| Crystal | Symmetry | System | lab value | Theory | Remark | Highest-frequency Γ mode without LO–TO splitting [cm^-1] |
|---|---|---|---|---|---|---|
| tetragonal Hf2ZrTiN4 | I-4m2 | - | - | SevenNet-l3i5 (machine-learned potential) | without LO-TO splitting | 537 |
| BeHgZnTe3 | P3m1 | - | - | DFT-PBEsol | without LO-TO splitting | 460 |
| CaF2-type cobalt disilicide | - | at a pressure of 5 GPa | - | vdW-DF-cx | without LO-TO splitting | 366 |
| B1 magnesium oxide | - | - | highest zone-centre phonon = 396.5 cm⁻¹ (rocksalt, single crystal, 295 K, infrared reflectance) | PET-OMAD-S (machine-learned potential) | without LO-TO splitting | 399 |
| tetragonal BAl2P2As | I-4m2 | - | - | DFT (LDA) | without LO-TO splitting | 636 |
| D022 TaAl3 | I4/mmm | - | - | DFT-PBEsol | without LO-TO splitting | 361 |
| trigonal GaBP2 | P3m1 | - | - | DFT (LDA) | without LO-TO splitting | 716 |
| rhombohedral boron subarsenide | R-3m | - | - | DFT-PBEsol | without LO-TO splitting | 1018 |
| hexagonal Ta2TiCN2 | P-6m2 | - | - | DFT-PBEsol | without LO-TO splitting | 684 |
| trigonal In2AlP3 | P3m1 | - | - | DFT-PBEsol | without LO-TO splitting | 425 |
| ScAgSn | F-43m | - | - | DFT-PBEsol | without LO-TO splitting | 204 |
| antifluorite Na2S | Fm-3m | - | - | DFT-PBEsol | without LO-TO splitting | 207 |